Computed values

PBEsol predicts that Li4Si2S5O in Cm has an average volume per atom of 17.1 Å^3/atom.

PBEsol predicts that CaMgTi4O10 (calcium magnesium titanium oxide) in Amm2 ([001] axis strained uniaxially by +1%) has an average volume per atom of 13.9 Å^3/atom.

r²SCAN+rVV10 gives Ti4C3 in R-3m an average volume per atom of 11.5 Å^3/atom.

r2SCAN gives CaZrN2 (calcium zirconium nitride) in R-3m an average volume per atom of 13.3 Å^3/atom.

PET-OMat-S (machine-learned potential) predicts that intermetallic TiCu6Al in Pmm2 has an average volume per atom of 12.6 Å^3/atom.

LDA gives CsRbPdSi2 (cesium rubidium palladium silicide) in P3m1 an average volume per atom of 39.2 Å^3/atom.

mBEEF gives LaSc2ZnN (lanthanum scandium zinc nitride) in P4/mmm an average volume per atom of 20.2 Å^3/atom.

MS-B86bl predicts that TiC in P-6m2 has an average volume per atom of 10.9 Å^3/atom. Experiment gives TiC (Fm-3m) a volume of 10.13 Å³/atom (diffraction).

HSE06 predicts that Pt2Ge3Se5 in R-3m (at 3 GPa) has an average volume per atom of 19.1 Å^3/atom.

SevenNet-l3i5 (machine-learned potential) gives SrAl2As2 (strontium aluminum arsenide) in R-3m an average volume per atom of 25.5 Å^3/atom.

HSE06 predicts that IrB (iridium boride) in Cmcm has an average volume per atom of 11.2 Å^3/atom.

HSE06 gives ordered Sr2Ag3Al0.5Ga0.5 in Fmm2 an average volume per atom of 27.1 Å^3/atom.

HSE06 gives CoPtIr2Ge2Si6 in Pm ((001) biaxial strain, ε = -1%) an average volume per atom of 15.0 Å^3/atom.

PBEsol predicts that Rb2LiCrH6 (rubidium lithium chromium hydride) in P-3m1 has an average volume per atom of 14.8 Å^3/atom.

PET-OMat-S (machine-learned potential) gives YNiIn in P-62m an average volume per atom of 20.3 Å^3/atom.

PBEsol predicts that Au8Ag in I4/mmm (+1% uniaxial strain along [110]) has an average volume per atom of 17.2 Å^3/atom.

PBEsol gives intermetallic Zr3Ir2Cu in Cmmm an average volume per atom of 17.2 Å^3/atom.

PBEsol predicts that MgLaIrGe2 (magnesium lanthanum iridium germanide) in I-4m2 has an average volume per atom of 19.2 Å^3/atom.

HSE06 predicts that MgPb4S5 (magnesium lead sulfide) in R-3m ([11-20] axis strained uniaxially by -0.5%) has an average volume per atom of 24.6 Å^3/atom.

r2SCAN predicts that CdPt4PdSb (cadmium platinum palladium antimonide) in P4/mmm has an average volume per atom of 17.4 Å^3/atom.

PBEsol predicts that intermetallic HgLi2AcBi2 in P-3m1 has an average volume per atom of 26.1 Å^3/atom.

r2SCAN predicts that intermetallic CoPdAu2In in P3m1 ([0001] axis strained uniaxially by +1%) has an average volume per atom of 18.3 Å^3/atom.

HSE06+D3 gives Ga5H9 (gallium hydride) in I4mm (P = 1 GPa) an average volume per atom of 15.1 Å^3/atom.

PBEsol gives In3AlGa2P3Sb3 in P31m (33% unlike-species pairs, P31m ordering) an average volume per atom of 27.0 Å^3/atom.

PBEsol predicts that ordered Sr2.5Ca0.5Cd2 in P4/mmm ((001) biaxial strain, ε = +1%) has an average volume per atom of 34.7 Å^3/atom.

HSE06 gives ordered AgBS0.5Se1.5 in P1 (42% unlike-species pairs, P1 ordering) an average volume per atom of 18.2 Å^3/atom.

r²SCAN+D3(BJ) predicts that C8H4N2S2 in P2_1/c has an average volume per atom of 11.5 Å^3/atom. As measured, it has a volume of 11.69 Å³/atom (153 K, diffraction).

HSE06 gives MgHF in Cmmm an average volume per atom of 10.6 Å^3/atom.

LDA gives CsUAuTe3 (cesium uranium gold telluride) in Cmcm an average volume per atom of 32.4 Å^3/atom.

rev-vdW-DF2 gives TiSe2 (titanium selenide) in R-3m (P = 4 GPa) an average volume per atom of 21.5 Å^3/atom. In the lab, TiSe2 (P-3m1) at ambient pressure shows a volume of 21.60 Å³/atom (diffraction).

SevenNet-0 (machine-learned potential) predicts that cotunnite-type CaH2 in Pnma has an average volume per atom of 11.9 Å^3/atom. In experiments on CaH2 (Pnma), the volume is 12.25 Å³/atom (150 K, diffraction).

SCAN predicts that CuGeNS in R3m has an average volume per atom of 20.1 Å^3/atom.